DFT results

Compound  Symmetry  System  Theory  Remark  Result  experiment
orthorhombic HfZr3N4  Cmmm  -  SevenNet-0 (machine-learned potential)  -  lowest zone-center optical phonon frequency (negative if imaginary) 81.48 cm^-1  -
monoclinic CoPtNi2Si4  Pm  uniaxial [100] strain of +1.6%  GGA-PBEsol  -  V/N 12.6 Å^3/atom  -
Ag2CuLaCl6  Fm-3m  at 2 GPa  GGA-PBEsol  -  computed bandgap 0.00 eV  -
hexagonal NiPd  P-6m2  -  GGA-PBEsol  doubtful  average vF 2.029 10⁵ m/s  -
tetragonal LiAgGa2S4  I-42m  -  GGA-PBE  doubtful: it includes the strain energy of another functional's geometry  formation energy -0.74 eV atom⁻¹  -
tetragonal Ba2TiSnO6  P4mm  uniaxial [110] strain of +3%  GGA-PBEsol  -  strain energy 7.880 meV atom⁻¹; tension-positive uniaxial stress 6.190 GPa  -
tetragonal CsKAgAuCl6  P42/mmc  -  PET-OMat-S (machine-learned potential)  without LO-TO splitting  top zone-centre optical mode 248 cm^-1  -
monoclinic In2GaAl2N5  Cm  -  PET-MAD-S 1.6 (machine-learned potential)  -  formation energy -0.79 eV atom⁻¹  -
4H-SiC  P63mc  -  PBEsol+D3(BJ)  without LO-TO splitting  top zone-centre optical mode 925 cm^-1  SiC (3C (zinc blende), F-43m): highest zone-centre phonon = 797.5 cm⁻¹ (292 K, FTIR reflectance)
NbWTe4  P-3m1  -  rev-vdW-DF2  doubtful  average DOS within approximately ±0.4 eV of the Fermi level 0.460 states/eV per atom  -
IrNi  Cmmm  -  SevenNet-l3i5 (machine-learned potential)  without LO-TO splitting  top zone-centre optical mode 244 cm^-1  -
Dy6Co2Ga  Immm  -  GGA-PBE  -  V/N 24.1 Å^3/atom  -
hexagonal HfMoN2  P-6m2  under an applied pressure of 3 GPa  GGA-PBEsol  -  V/N 10.6 Å^3/atom  -
tetragonal Sn2SrCaTi4O12  I4/mmm  -  DFT-LDA  -  V/N 11.4 Å^3/atom  -
rhombohedral Cd7S6Se  R3m  ε_biax = -1.5% in the (0001) plane, all other strains zero  PW91  -  direction-averaged hole mass mh (harmonic mean) 0.389 mₑ; strain energy 4.670 meV atom⁻¹; average in-plane normal stress (+ tensile, − compressive) -1.951 GPa  -
ilmenite-type LiTaO3  -  -  r²SCAN  doubtful: it includes the strain energy of another functional's geometry  formation energy -2.93 eV atom⁻¹  LiTaO3 (rhombohedral, R3c): formation enthalpy = -1416 kJ/mol (powder, 298 K, oxide melt solution calorimetry with thermochemical cycle)
monoclinic LaLuTa2O8  C2  -  DFT-LDA  doubtful: it includes the strain energy of another functional's geometry  formation energy -3.60 eV atom⁻¹  -
alpha-MgH2  -  -  GGA-PBE  without LO-TO splitting  top zone-centre optical mode 1476 cm^-1  -
orthorhombic In2AuGaP4  Pmm2  biaxially strained by +2.4% in the (100) plane  GGA-PBEsol  -  computed bandgap 0.00 eV  -
CoNi3Ge2Si2  P4mm  -0.8% uniaxial strain along [001]  GGA-PBEsol  -  average DOS within approximately ±0.2 eV of the Fermi level 0.224 states/eV per atom; strain energy 0.745 meV atom⁻¹; tension-positive uniaxial stress -2.441 GPa  -
orthorhombic VWO4  Cmmm  -  GGA-PBEsol  not the ground state; doubtful  largest on-site spin moment 1.312 μB  -
cubic Sc3AlGe  Pm-3m  -  GGA-PBE  -  theoretical density 3.085 g cm⁻³; mean nearest-neighbor separation 2.716 Å; lattice constant a 5.016 Å; mean bond length between the Ge site and its 6 nearest neighbours 2.508 Å  -
orthorhombic Pt4GeSi3  Pmc21  uniaxial [010] strain of -2%  GGA-PBE  doubtful: the average over energy may be far from the value at the Fermi level itself, and can even change the other way  average DOS within approximately ±0.4 eV of the Fermi level 0.258 states/eV per atom  -
cubic BaSrFeBiO6  F-43m  under an applied pressure of 8 GPa  revTPSS  not the ground state; doubtful  average DOS within approximately ±0.2 eV of the Fermi level 0.217 states/eV per atom; spin polarisation near the Fermi level -79.48 %  -